formula	space group	system	expt.	functional	remark	result
Na (sodium)	Im-3m	-	Poisson's ratio 0.32 (polycrystal)	PBEsol	-	highest zone-centre vibration of the computed cell 126.3 cm⁻¹; Poisson's ratio (Hill average) 0.341
ZnO	F-43m	+2.25% biaxial strain in the (001) plane	unstrained ZnO (zinc blende, F-43m): band gap 3.27 eV	GW (G0W0@PBE)	-	theoretical band gap 1.68 eV
wurtzite InN	P63mc	-0.5% uniaxial strain along [0001]	unstrained InN (P63mc): band gap 0.69 eV	r²SCAN+rVV10	doubtful: the gap is so narrow that the bands may be crossed or inverted	theoretical smallest direct gap 0.081 eV
rock-salt CaSe	Fm-3m	at 2 GPa	CaSe (Fm-3m) at ambient pressure: smallest direct gap 4.9 eV	PBEsol	-	theoretical smallest direct gap 2.778 eV
rock-salt TiN	Fm-3m	-	Poisson's ratio 0.25, longitudinal speed of sound 9.4 km/s (Brillouin scattering), transverse speed of sound 5.72 km/s (Brillouin scattering), Debye temperature 636 K (rock-salt (B1))	PBEsol	-	highest zone-centre vibration of the computed cell 559.7 cm⁻¹; Poisson's ratio (Hill average) 0.241; longitudinal speed of sound in a polycrystal 9.983 km/s; transverse speed of sound in a polycrystal 5.832 km/s; elastic Debye temperature 915.5 K
vacancy-ordered double perovskite rubidium hexachlorostannate	-	-	-	PBEsol	-	lowest optical phonon at the zone centre (negative if imaginary) 18.87 cm⁻¹
Cd3Se2Te	P-3m1	-	-	AM05	doubtful: it includes the strain energy of another functional's geometry	formation energy -0.40 eV per atom
Au-Ga compound AuGa2	Fm-3m	+3% uniaxial strain along [001]	unstrained AuGa2 (Fm-3m): resistivity 12.9 μΩ cm (293 K, quoted from Jan and Pearson), resistivity 13 μΩ cm (295 K, quoted from Jan et al.); unstrained AuGa2 (fluorite, Fm-3m): electron–phonon coupling constant 0.442 (single crystal, by McMillan's formula, from measured Tc, assuming mu* = 0.1)	PBEsol	-	resistivity from phonons at 300 K (in the basal plane) 9.995 μΩ cm; resistivity from phonons at 300 K (along c) 9.060 μΩ cm; electron-phonon coupling constant λ 0.522; electrons' mean free path at 300 K 11.34 nm
calcite-type magnesium carbonate	-	-	-	TPSS	-	hole mass (harmonic mean over directions) 3.216 m_e
MgCdHgS3	P3m1	-	-	PBEsol	doubtful	static dielectric constant 12.0
Na3As-type sodium antimonide	-	+2% biaxial strain in the (0001) plane	unstrained Na3Sb (α, P63/mmc): band gap 1.1 eV	PBE+D3(BJ)	-	theoretical smallest direct gap 0.420 eV
CaCN2 (calcium cyanamide)	R-3m	-	-	GLLB-SC	-	mean electron effective mass 0.61 electron masses
ordered SrMo0.5W0.5O4	I-4	-	-	LDA	doubtful	mean electron effective mass 2.99 electron masses
w-aluminum nitride	-	+1.5% biaxial strain in the (0001) plane	-	PBE	-	hole mass (harmonic mean over directions) 0.642 m_e; energy relative to the unstrained cell 6.340 meV/atom; mean in-plane stress, positive in tension 6.328 GPa
La-Au compound LaAu	Cmcm	-	a = 3.95, b = 11.2, c = 4.78 Å (on the paper's own axes)	PBEsol	-	density 10.48 g/cm³; mean distance to the nearest neighbour 3.107 Å; lattice constant a 3.925 Å; lattice constant b 11.39 Å; lattice constant c 4.762 Å; mean distance from the Au site to its 2 nearest neighbours 3.074 Å
luzonite AlGa3As4	P-43m	-	-	PET-OMAD-S (machine-learned potential)	-	shear modulus (Hill average) 37.08 GPa; Young's modulus (Hill average) 93.30 GPa; highest zone-centre vibration of the computed cell 343.7 cm⁻¹; energy of mixing from GaAs and AlAs in the F-43m structure 3.336 meV/atom; Poisson's ratio (Hill average) 0.258; Vickers hardness (empirical estimate) 5.598 GPa